DFT results

| formula | symmetry | system | theory | remark | result | experimental value |
|---|---|---|---|---|---|---|
| Mn2Pd4InPb | R-3m | - | GGA-PBEsol | - | net magnetization 1.1 μB per atom | - |
| Au4 Mg4 Pt1 | I4/mmm, tetragonal | - | r²SCAN | - | average DOS within approximately ±0.2 eV of the Fermi level 0.316 states/eV per atom | - |
| D019 Fe<sub>3</sub>Ga | - | +1.5% biaxial strain in the (0001) plane | GAM | - | average volume per atom 13 Å³ per atom | unstrained Fe3Ga (Pm-3m): volume = 12.45 Å³/atom (diffraction) |
| pyrite-type GeN<sub>2</sub> | - | - | r²SCAN | - | lattice constant a 4.683 Å; ρ<sub>calc</sub> 6.509 g/cm3; mean nearest-neighbour distance 1.641 Å | a = 4.67 Å |
| B1 Ca2 Pd6 | Fm-3m, cubic | - | HSE | doubtful: it includes the strain energy of another functional's geometry | heat of formation -0.8 eV per atom | - |
| Ca1 Cu1 F6 | C2/m, monoclinic | - | GGA-PBEsol | - | computed E<sub>gap</sub> 0.0 eV | - |
| Ge1 Si4 Sn3 | P3m1, trigonal | -1.6% biaxial strain in the (0001) plane | r²SCAN | doubtful: the gap is so narrow that the bands may be crossed or inverted | computed smallest valence-to-conduction band gap at the same k-point 0.085 eV | - |
| magnesium hexafluorostannate | P312, trigonal | - | GGA-PBEsol | - | average volume per atom 13 Å³ per atom | - |
| Co3Ni | R-3m | - | r²SCAN | - | net magnetization 1.5 μB per atom | - |
| Cl2 Nb1 Se2 | - | 2D slab, +2% uniaxial strain in its plane, at right angles to a shortest lattice vector | GW (G0W0 from r²SCAN) | - | computed smallest valence-to-conduction band gap at the same k-point 2.978 eV | - |
| Zr2Ti2MoC4 | Cm | -4.5% biaxial strain in the (001) plane | r²SCAN | - | lattice constant a 9.478 Å; unit cell dimension b 4.379 Å; c-axis length 6.920 Å; ρ<sub>calc</sub> 6.641 g/cm3; mean nearest-neighbour distance 2.102 Å; shortest C–neighbor distance in the first coordination shell 2.056 Å | - |
| Au2 Mn1 | C2/m, monoclinic | on the lattice of MnPd2 | GGA-PBEsol | - | net magnetization 0.0 μB per atom | unstrained Au2 Mn1 (tetragonal, I4/mmm): saturation moment per atom = 1.13 μB (in a saturating field, field-induced ferromagnetic state, fields up to 300 kOe, pulsed-field magnetization) |
| ε-tricobalt nitride | - | -1% biaxial strain in the (11-20) plane | HSE | - | average DOS within approximately ±0.2 eV of the Fermi level 0.098 states/eV per atom; spin polarisation in the vicinity of the Fermi level 28.65 %; largest on-site spin moment 1.470 μ_B | - |
| Mn3N2 | I4/mmm | - | PBEsol+DMFT | - | largest long-lived d-shell local moment in the paramagnetic state 3.714 μ_B; largest instantaneous d-electron local moment 3.886 μ_B | - |
| Al2 Co2 Cu1 Ir1 Mn2 | Fmm2, orthorhombic | - | r²SCAN | doubtful: it includes the strain energy of another functional's geometry | heat of formation -0.5 eV per atom | - |
| IrRu4Ag | P3m1 | on the lattice of IrCo4Ag | PBEsol+DMFT | - | largest long-lived d-shell local moment in the paramagnetic state 0.094 μ_B; largest instantaneous d-electron local moment 1.559 μ_B; quasiparticle mass renormalization 1.116 | - |
| Cd1 Sc2 | I4/mmm, tetragonal | - | MACE-MPA-0 (machine-learned potential) | - | heat of formation -0.2 eV per atom | - |
| Cs2 Ge1 Sn1 Sr1 Te4 | Cm, monoclinic | - | GW (G0W0 from r²SCAN) | - | computed E<sub>gap</sub> 1.5 eV | - |
| Hf1 Hg1 Zr4 | P4/mmm, tetragonal | - | GGA-PBEsol | - | ρ<sub>calc</sub> 9.513 g/cm3; mean nearest-neighbour distance 3.098 Å; lattice constant a 3.137 Å; c-axis length 13.20 Å; average nearest-neighbor distance at the 12-coordinate Hg site 3.101 Å | - |
| WRu8 | I4/mmm | - | GGA-PBEsol | - | heat of formation 0.1 eV per atom | - |
| Eu3Rh8B6 | Fmmm | - | PBE+U | - | heat of formation -0.6 eV per atom | - |
| HgZn3S3Te | R3m | - | PET-OMat-S (machine-learned potential) | - | Hill shear modulus 20.68 GPa; Young's modulus (Voigt–Reuss–Hill average) 55.01 GPa; C<sub>11</sub> 80.21 GPa; C<sub>12</sub> 35.26 GPa; C<sub>13</sub> 37.58 GPa; C<sub>33</sub> 111.1 GPa | - |
| Ag1 Al4 Ir1 Ni2 | R-3m, rhombohedral | - | PET-OMat-S (machine-learned potential) | without LO-TO splitting | maximum zone-center phonon frequency (no LO-TO splitting) 314 cm^-1 | - |
| N1 O1 Ta1 | C2/m, monoclinic | +2.25% shear strain between [100] and [010] | GGA-PBEsol | - | electron effective mass 1.17 m₀ | - |